As measured, MgSiO3 (Pnma) has a = 4.929, b = 6.9, c = 4.779 Å (diffraction, on the paper's own axes) and a density of 4.11 g/cm³ (orthorhombic perovskite, synthesized at high pressure). Calculations on MgSiO3 in Pnma with GGA-PBE yield a lattice constant a of 4.978 Å, a lattice constant b of 6.976 Å, a lattice constant c of 4.825 Å, a density of 3.979 g/cm³, a mean distance to the nearest neighbour of 1.852 Å and a shortest distance between two atoms of 1.802 Å.